Simulation summary

AsAuO3 [C2/m], (100) facet, 4.8 Å film by HLE17 => computed smallest direct gap 1.443 eV
AlSiTe [R-3m] by LDA+SOC => computed smallest direct gap 1.147 eV
TiSiC2 [P3m1], (11-20) surface, 4.9 Å film by HSE06 => computed smallest direct gap 1.273 eV
ClSbSe [P3m1], 2D sheet, 2 layers by HSE06+D3(BJ) => computed smallest direct gap 1.361 eV
ordered Mg0.5Cd0.5I2 [P2/m] by HSE06+D3 => computed smallest direct gap 3.172 eV
Mg2S3Te2Zn3 [R3m], (11-20) facet, 6.1 Å film by HSEsol => computed smallest direct gap 3.088 eV
CsIO6Ti [P312] by HISS+SOC => computed smallest direct gap 4.634 eV
Ge2Pt3SiTi3 [Imm2], (100) facet, 8.3 Å film by HSE06 => computed smallest direct gap 0.334 eV
In2GaP2Sb [I-4m2] by HISS => computed smallest direct gap 1.086 eV
BaCa2P2 [P-3m1], (10-11) surface, 10.8 Å film by HSE06 => computed smallest direct gap 2.315 eV
O2Zr [C2/m], (010) facet, 7.4 Å film by PBEsol => computed smallest direct gap 3.526 eV [experiment: bulk O2Zr (monoclinic, P21/c): smallest direct gap = 5.3 eV (electron energy loss spectroscopy)]
Pt2Se8SnTi [Cm], 2D sheet, 2 layers by HSE06+D3 => computed smallest direct gap 1.325 eV